Computed values

Calculations on indium(III) arsenide (under biaxial strain of -1.6% in the (001) plane) with PBEsol (remark: without LO-TO splitting) yield an ω_max(Γ) of 221 1/cm. When unstrained InAs (F-43m) is measured, the highest zone-centre phonon is 216.3 cm⁻¹ (Raman line scan).